Computed values

| crystal | space group | case | functional | remark | result | expt. |
|---|---|---|---|---|---|---|
| B31 NiSi | - | -2% uniaxial strain along [100] | HSE12 | - | computed bandgap energy 0.00 eV | unstrained NiSi (Pnma): band gap 0 eV (a metal, no gap) |
| TaW2MoAs4 | Pmm2 | - | r²SCAN | - | density of states within about 0.2 eV of the Fermi energy 0.503 states/eV per atom | - |
| SnSi2Ge3 | I-4m2 | -1% uniaxial strain along [001] | GFN1-xTB (tight binding) | - | strain-induced change in total energy 0.452 meV atom⁻¹; uniaxial stress (tension positive) -0.584 GPa | - |
| Zr3SSe5 | P3m1 | - | GW (G0W0@HSE06) | - | computed minimum direct energy gap 2.022 eV | - |
| FeCo3Pt2 | P2/m | - | PET-OMat-S (machine-learned potential) | - | Voigt–Reuss–Hill shear modulus 86.75 GPa; VRH-averaged elastic modulus E 212.1 GPa; Poisson's ratio (Hill) 0.222; polycrystalline P-wave velocity 4.243 km s⁻¹; transverse sound velocity v_t of the polycrystalline aggregate 2.536 km s⁻¹; Debye temperature from elastic constants 357.4 K | - |
| Hf2GeTiO8 | Cmm2 | - | SevenNet-0 (machine-learned potential) | - | V/N 11.5 Å³/atom | - |
| Nb2Cr3Mo | R-3m | - | HSE | - | V/N 14.4 Å³/atom | - |
| Rb2NaIrCl6 | Fm-3m | - | r²SCAN | - | mean electronic dielectric constant ε_∞ 2.986; polarization-averaged long-wavelength refractive index 1.728; optical birefringence (extraordinary minus ordinary) 0.000 | - |
| MgLu2HfO6 | R-3 | - | r²SCAN | - | V/N 12.5 Å³/atom | - |
| GeSb2S4 | R-3m | -3% biaxial strain in the (0001) plane, other dimensions held | mBEEF | - | computed minimum direct energy gap 0.608 eV | - |
| MgIn2PbCl6 | R3 | - | HSE | - | lowest optical phonon frequency at Γ (imaginary shown as negative) 28.88 1/cm | - |
| AgGa2Zn5 | I4/mmm | - | r²SCAN | - | V/N 15.4 Å³/atom | - |
| NaLi2Sb | Fm-3m | - | GGA-PBEsol | - | ε_s 16.2 | - |
| Ir2Cu2Ni | R-3m | on the lattice of Ir2Cu2Pd | r²SCAN | - | mean NN distance 2.608 Å; average of the 12 shortest interatomic distances from the Ni site 2.624 Å | - |
| FeO | Cmc21 | on the lattice of CoO | GGA-PBEsol | - | total magnetic moment per atom 0.00 μB/atom | - |
| CaC2 | P42/mnm | - | GLLB-SC | - | computed minimum direct energy gap 4.409 eV | - |
| EuInAlGe2 | P3m1 | - | r²SCAN | doubtful | density of states within about 0.2 eV of the Fermi energy 0.510 states/eV per atom | - |
| Hf2Si | I4/mcm | -2% uniaxial strain along [110] | GGA-PBEsol | - | V/N 18.0 Å³/atom | - |
| LaLuCu2O2Te2 | P4mm | - | PBEsol+U | - | electron band mass 1.60 mₑ | - |
| NbCu2Zn3 | P4/mmm | - | HSE | - | V/N 14.0 Å³/atom | - |
| Cs2SeI4 | I4/mmm | -1.2% biaxial strain in the (001) plane | r²SCAN | - | (001) out-of-plane strain 0.979 % | - |
| In3GaAl2N6 | P3m1 | - | HSE | - | computed minimum direct energy gap 1.560 eV | - |
| Ti4CO | P2/m | - | r²SCAN | without LO-TO splitting | maximum zone-center phonon frequency (no LO-TO splitting) 645 1/cm | - |
| PdNiIn3 | P3m1 | - | r²SCAN | - | V/N 18.8 Å³/atom | - |
| CsInSe2 | I-4m2 | - | SG4 | - | Debye temperature from elastic constants 180.4 K | - |
| Cd2HgZnS4 | R3m | - | rev-vdW-DF2 | - | computed bandgap energy 0.53 eV | - |
| Cd2TlPN4 | Pmn21 | - | HSE | - | electron band mass 0.21 mₑ | - |
| TaNS | C2/m | - | GGA-PBEsol | doubtful: it relaxed to a cell whose proportions differ from the given one's by over 8% | V/N 18.7 Å³/atom | - |
| MgYPt2 | Fm-3m | - | r²SCAN | - | bulk modulus B 119 GPa | - |
| Sr3V2O6 | I4/mmm | - | r2SCAN+rVV10 | - | V/N 13.4 Å³/atom | - |
| BeMg3Se4 | I-42m | - | MS-B86bl | - | electron band mass 0.22 mₑ | - |
| Sn4MgS5 | R-3m | - | MACE-MPA-0 (machine-learned potential) | - | Voigt–Reuss–Hill shear modulus 22.37 GPa; VRH-averaged elastic modulus E 59.61 GPa; elastic stiffness coefficient c11 80.85 GPa; elastic stiffness coefficient c12 39.47 GPa; elastic stiffness coefficient c13 50.83 GPa; elastic stiffness coefficient c33 94.59 GPa | - |